Computed values

trigonal ordered Sn<sub>0.25</sub>Ge<sub>0.75</sub> (space group P3m1, #156), neutral interstitial Ge, supercell size: 36 atoms, chemical potential limit: Sn-rich by optB86b-vdW (remark: doubtful: it includes the strain energy of another functional's geometry) → defect formation energy 0.57 eV
rhombohedral ordered TlCl<sub>0.5</sub>Br<sub>0.5</sub>(11-20) slab (space group R-3m, #166), 6.8 Å thin film by HSE06 hybrid DFT → VBM depth below vacuum 5.76 eV
monoclinic Ga<sub>3</sub>SeS<sub>2</sub> (space group C2/m, #12), sheet, 2-layer slab by PBEsol+D3 → electron affinity χ 4.02 eV
trigonal CrFe<sub>2</sub> (space group P-3m1, #164) by MEAM (force field) → atomic volume 11.8 Å^3/atom
3R-MoS2 (space group R3m), sheet, 4 layers by HSE06 hybrid DFT → theoretical VBM–CBM gap 1.45 eV
Ga2AlN3 (space group P3m1), (11-20) surface, 7.9 Å film by PBE0@PBE → theoretical VBM–CBM gap 3.71 eV [measured: Ga2AlN3 (alloy, P63mc): band gap 4.09 eV (film, photoluminescence peak)]
orthorhombic RbAuO<sub>2</sub>(100) slab (space group Cmcm, #63), 7.1 Å thin film by DFT (PBEsol) → electron affinity χ 2.94 eV
orthorhombic tin monoselenide (space group Pnma, #62), sheet, 1-layer by WC → VBM depth below vacuum 4.41 eV [measured: SnSe (orthorhombic (GeS-type, Pnma)): ionisation energy 4.92 eV ((100) face, XPS secondary cut-off)]